DFT results

C<sub>13</sub>H<sub>12</sub>O<sub>2</sub> [P-1] | r2SCAN+rVV10 | gap slope with pressure: -165 meV/GPa | calculated gap slope with log volume: 2.09 eV | calculated least direct gap slope with log volume: 2.02 eV | hydrostatic bulk modulus: 12.6 GPa
M-type gadolinium orthotantalate [C2/c] | r2SCAN | gap slope with pressure: 5.0 meV/GPa | calculated gap slope with log volume: -0.78 eV | log moment slope with log volume: 0.02 | hydrostatic bulk modulus: 156 GPa
NdMnO3 [Pnma] | r2SCAN+U (remark: 4f levels left out; 4f moments left out) | gap slope with pressure: -57.9 meV/GPa | calculated gap slope with log volume: 8.50 eV | calculated least direct gap slope with log volume: 8.09 eV | log moment slope with log volume: 0.15 | hydrostatic bulk modulus: 147 GPa
CsK2Cu3As2 [R-3m] | r2SCAN+rVV10 | gap slope with pressure: -111 meV/GPa | calculated gap slope with log volume: 3.20 eV | calculated least direct gap slope with log volume: 3.20 eV | hydrostatic bulk modulus: 28.8 GPa
C<sub>18</sub>H<sub>28</sub>MnN<sub>6</sub>O<sub>2</sub>S<sub>2</sub> [P-1] | r2SCAN+rVV10 | gap slope with pressure: -104 meV/GPa | calculated gap slope with log volume: 1.14 eV | calculated least direct gap slope with log volume: 1.72 eV | log moment slope with log volume: 0.00 | hydrostatic bulk modulus: 10.9 GPa
C10H20CaN2O8S2 [P-1] | r2SCAN+rVV10 | gap slope with pressure: -139 meV/GPa | calculated gap slope with log volume: 2.48 eV | calculated least direct gap slope with log volume: 2.09 eV | hydrostatic bulk modulus: 17.9 GPa
AgP2 [P21/c] | r2SCAN | gap slope with pressure: -11.1 meV/GPa | calculated gap slope with log volume: 0.79 eV | calculated least direct gap slope with log volume: 0.35 eV | hydrostatic bulk modulus: 71.4 GPa
HoSF [P4/nmm] | r2SCAN (remark: 4f levels left out) | gap slope with pressure: -25.2 meV/GPa | calculated gap slope with log volume: 3.03 eV | calculated least direct gap slope with log volume: 3.03 eV | hydrostatic bulk modulus: 120 GPa
Zn2OSe [I-42d] | r2SCAN | gap slope with pressure: 36.8 meV/GPa | calculated gap slope with log volume: -3.61 eV | calculated least direct gap slope with log volume: -3.63 eV | hydrostatic bulk modulus: 98.2 GPa
CrTiO<sub>3</sub> [P1] | r2SCAN+U | gap slope with pressure: -9.2 meV/GPa | calculated gap slope with log volume: 1.96 eV | calculated least direct gap slope with log volume: 1.35 eV | log moment slope with log volume: 0.32 | hydrostatic bulk modulus: 214 GPa
calcium metavanadate [C222] | r2SCAN | gap slope with pressure: -26.0 meV/GPa | calculated gap slope with log volume: 1.30 eV | calculated least direct gap slope with log volume: 1.22 eV | hydrostatic bulk modulus: 50.0 GPa [experimental value: CaV2O6 (C2/m): bulk modulus = 49.1 GPa (powder, high-pressure synchrotron X-ray diffraction)]
ZnP<sub>2</sub>N<sub>4</sub> [R-3] | r2SCAN | gap slope with pressure: 25.2 meV/GPa | calculated gap slope with log volume: -5.71 eV | hydrostatic bulk modulus: 226 GPa
magnesium thioaluminate [I-4] | r2SCAN | gap slope with pressure: -33.3 meV/GPa | calculated gap slope with log volume: 1.48 eV | calculated least direct gap slope with log volume: 2.65 eV | hydrostatic bulk modulus: 44.4 GPa
In2TeS4 [I4/m] | r2SCAN+rVV10 | gap slope with pressure: 18.4 meV/GPa | calculated gap slope with log volume: -0.47 eV | calculated least direct gap slope with log volume: -2.29 eV | hydrostatic bulk modulus: 25.4 GPa
Y2GeTaN5 [Cmc21] | r2SCAN | gap slope with pressure: -1.8 meV/GPa | calculated gap slope with log volume: 0.31 eV | calculated least direct gap slope with log volume: 0.22 eV | hydrostatic bulk modulus: 173 GPa
Ba<sub>2</sub>ZnS<sub>3</sub> [Pnma] | r2SCAN+rVV10 | gap slope with pressure: -30.8 meV/GPa | calculated gap slope with log volume: 1.53 eV | calculated least direct gap slope with log volume: 1.53 eV | hydrostatic bulk modulus: 49.7 GPa
Ca2BiO2(AsO4) [Cmc21] | r2SCAN | gap slope with pressure: 3.4 meV/GPa | calculated gap slope with log volume: -0.22 eV | calculated least direct gap slope with log volume: -0.49 eV | hydrostatic bulk modulus: 66.1 GPa
NaMgBO<sub>3</sub> [C2/c] | r2SCAN | gap slope with pressure: 88.7 meV/GPa | calculated gap slope with log volume: -8.36 eV | calculated least direct gap slope with log volume: -8.36 eV | hydrostatic bulk modulus: 94.2 GPa
Y<sub>2</sub>Pd<sub>2</sub>O<sub>5</sub> [P4<sub>2</sub>/m] | r2SCAN | gap slope with pressure: 10.4 meV/GPa | calculated gap slope with log volume: -1.62 eV | calculated least direct gap slope with log volume: -1.79 eV | hydrostatic bulk modulus: 156 GPa
RuP<sub>3</sub>O<sub>9</sub> [P-1] | r2SCAN | gap slope with pressure: 25.3 meV/GPa | calculated gap slope with log volume: -0.58 eV | calculated least direct gap slope with log volume: -0.38 eV | log moment slope with log volume: 0.02 | hydrostatic bulk modulus: 23.0 GPa
Na<sub>2</sub>MgSi [P6<sub>3</sub>/mmc] | r2SCAN | gap slope with pressure: -25.6 meV/GPa | calculated gap slope with log volume: 0.75 eV | calculated least direct gap slope with log volume: -3.27 eV | hydrostatic bulk modulus: 29.4 GPa
BaRuF<sub>6</sub> [R-3m] | r2SCAN | gap slope with pressure: -3.5 meV/GPa | calculated gap slope with log volume: 0.20 eV | calculated least direct gap slope with log volume: 0.16 eV | log moment slope with log volume: 0.03 | hydrostatic bulk modulus: 57.7 GPa
Ba<sub>4</sub>InReO<sub>8</sub> [Cmmm] | r2SCAN | gap slope with pressure: 0.6 meV/GPa | calculated gap slope with log volume: -0.07 eV | calculated least direct gap slope with log volume: -0.39 eV | log moment slope with log volume: 0.12 | hydrostatic bulk modulus: 108 GPa
NaBa<sub>2</sub>Cu<sub>3</sub>O<sub>6</sub> [Fmmm] | r2SCAN | gap slope with pressure: -3.9 meV/GPa | calculated gap slope with log volume: 0.32 eV | calculated least direct gap slope with log volume: 0.29 eV | log moment slope with log volume: 0.12 | hydrostatic bulk modulus: 81.0 GPa